PBE+D3(BJ) gives indium at the molybdenum position (In_Mo) (next to 4 S and 2 Se) in ordered MoS1.5Se0.5 (P-1, No. 2) (sublattice concentration 1/8) a cell length a of 3.221 Å, a b-axis length of 5.649 Å, a c-axis lattice parameter of 12.57 Å, a doped-site bond distance d_avg, averaged over the 6 nearest neighbours of 2.592 Å and a relative change in volume per atom of 3.194 %. LAK predicts that a sheet of CdCl2-type CoCl2 (R-3m) (4 layers) has a calculated energy band gap of 1.75 eV. Experiment gives CoCl2 (R-3m) a band gap of 3.9 eV (film, 1 layer, scanning tunnelling spectroscopy at low temperature). GGA-PBEsol predicts that the TaGeSi(001) surface (C2, No. 5) (13.3 Å thin film) has an electron work function of 4.48 eV. PW91 predicts that a sheet of Pb2Sn2Se3S (remark: doubtful) has a VBM depth below vacuum of 4.01 eV.